Simulation summary

BaHg3S4 (space group I222) by HSEsol → net moment 0.0 μB/atom
Tl2AgAuCl4 (space group P42/mcm) by r2SCAN+rVV10 → net moment 0.0 μB/atom
RbBS3 (space group P21/c) by r2SCAN → energy of formation -0.8 eV/atom
LuHSe (space group P-6m2, no. 187) by r2SCAN+rVV10 → density 9.17 g/cm³, energy above competing phases -109 meV/atom
ThTl₂Cl₆ (space group P2₁/c, no. 14) by PBE → theoretical band gap 4.3 eV
AgCrSe2 (space group P63mc) by HSE06 → theoretical band gap 1.2 eV; vs expt.: AgCrSe2 (ordered layered phase, R3m): band gap = 0.5 eV (single crystal, optical conductivity from reflectivity)
HfScAcBaO₆ (space group R3, no. 146) by HSE06 → net moment 0.0 μB/atom
GaCo₂Fe₅ (space group P4/mmm, no. 123) by r2SCAN → energy of formation -0.1 eV/atom
MgBF₄I (space group C2/c, no. 15) by r2SCAN → volume 17 Å³/atom
ScCo6Ge6 (space group P6/mmm) by PBE → density 8.07 g/cm³, energy above competing phases -7 meV/atom, cohesive energy 4.70 eV/atom, states at Fermi level 0.48 per eV per atom
ThCeP₂ (space group P4/mmm, no. 123) by PBE → volume 25 Å³/atom
WK₄O₄Te (space group Cm, no. 8) by r2SCAN+rVV10 → volume 25 Å³/atom
CrBaAsF (space group P4/nmm, no. 129) by r2SCAN → energy of formation -2.0 eV/atom
Al₃CdLa₂ (space group P6₃/mmc, no. 194) by r2SCAN → net moment 0.0 μB/atom
ScAuCd₂Te₄ (space group P-3m1, no. 164) by r2SCAN → net moment 0.0 μB/atom
triclinic Mo₄K₂O₁₃ by G0W0 with the Bethe-Salpeter equation (from r2SCAN) → theoretical optical gap by G0W0 and the Bethe-Salpeter equation 3.59 eV, energy of the lowest direct exciton by G0W0 and the Bethe-Salpeter equation 3.65 eV, theoretical binding energy of the exciton that the optical gap counts 1.77 eV
BiLi₇S₂ (space group I4₁md, no. 109) by PBE → density 3.13 g/cm³, energy above competing phases 49 meV/atom, cohesive energy 2.97 eV/atom
Si₂O₇B₂ (space group C2, no. 5) by HSE06 → theoretical least direct gap 7.90 eV
Ba2AuSb (space group Fm-3m) by r2SCAN+rVV10, averaged at 300 K → mean hole mass 0.28 mₑ
C3H3N3I (space group P-1) by a learned potential, which relaxed it where DFT didn't → volume, as a learned potential alone relaxes it 14.67 Å³ per atom, formation energy, as a learned potential alone relaxes it 0.132 eV per atom, energy above rivals, as a learned potential alone relaxes it 351 meV per atom
Ac₂Ba₃Sb₂Se₃ (space group R3m, no. 160) by HSE06 → theoretical band gap 0.7 eV
Li₂SiP₂ (space group I-42d, no. 122) by r2SCAN → shear modulus 26.2 GPa, Young's modulus 66 GPa
Ba₃SeCl₄ (space group I4/mcm, no. 140) by PBE → net moment 0.0 μB/atom
Fe₄NiCuO₈ (space group C2/m, no. 12) by r2SCAN+U → net moment 0.2 μB/atom
CoNiAlSi2 (space group P3m1) by r2SCAN → density 5.44 g/cm³, cohesive energy 4.93 eV/atom, states at Fermi level 0.24 per eV per atom
NiBO3 (space group R-3) by r2SCAN+rVV10 → volume 8 Å³/atom
Mn6Co13Ga4Al9 (space group R-3m) by r2SCAN → density 6.92 g/cm³, cohesive energy 4.20 eV/atom, states at Fermi level 0.26 per eV per atom
Mn5O8 (space group R-3m) by PBE+U → volume 11 Å³/atom; vs expt.: Mn5O8 (C2/m): volume = 10.42 Å³/atom (diffraction)
ReO₃ (space group P6/mmm, no. 191) by r2SCAN → energy of formation -1.7 eV/atom; vs expt.: ReO3 (Pm-3m): formation enthalpy = -620 kJ/mol (298 K)
antiperovskite Fe₄N by r2SCAN → largest atomic moment 3.12 μB, magnetisation 2.33 T, size of the spin polarisation at Fermi level 60 %, lead of parallel spins over the best other order 272 meV per magnetic atom; vs expt.: ordered moment = 2.98 μB (fcc, for Fe, 300 K, one of two Fe sublattices), saturation magnetisation = 1.8 T (γ')
Sr3Pt17Au5 (space group C2/m) by r2SCAN → volume 19 Å³/atom
FeGdF₆ (space group Fm-3m, no. 225) by PBE → net moment 0.2 μB/atom